According to r2SCAN, pyrochlore-type TiPbO3 has a formation enthalpy of -2.3 eV atom⁻¹. In the lab, TiPbO3 (macedonite, P4mm) shows a formation enthalpy of -1198.7 kJ/mol (298.15 K).

At the r2SCAN level, Cs3GdO3 in C2/m shows a formation enthalpy of -2.1 eV atom⁻¹.

At the r2SCAN level, VTaO5 in P4/n shows a formation enthalpy of -2.8 eV atom⁻¹.

At the r2SCAN level, BaSi2P2ON6 in Pmn2_1 shows a formation enthalpy of -1.3 eV atom⁻¹.

According to r2SCAN, Fe2DySi2 in I4/mmm has a formation enthalpy of -0.6 eV atom⁻¹.

According to r2SCAN, Nb3Hf2C4 in C2/m has a formation enthalpy of -0.8 eV atom⁻¹.

At the r2SCAN level, GaZrSi2 in Cmcm shows a formation enthalpy of -0.4 eV atom⁻¹.

According to HSE06+D3, Tl3SbTeS2 in Cm has a formation enthalpy of -0.3 eV atom⁻¹.

At the r²SCAN+rVV10 level, OsMgSrO6 in P-31c shows a formation enthalpy of -2.0 eV atom⁻¹.

At the r2SCAN level, beta-GaO2H in Pmn2_1 shows a formation enthalpy of -1.7 eV atom⁻¹. As measured, GaO2H (Pnma) has a formation enthalpy of -705.1 kJ/mol (powder, from solubility measurements and heat-capacity entropy).

According to r2SCAN, B2 AlCo has a formation enthalpy of -0.5 eV atom⁻¹. In the lab, AlCo (Pm-3m) shows a formation enthalpy of -113 kJ/mol.

At the r2SCAN level, CuNaO2 in Cmcm shows a formation enthalpy of -1.1 eV atom⁻¹.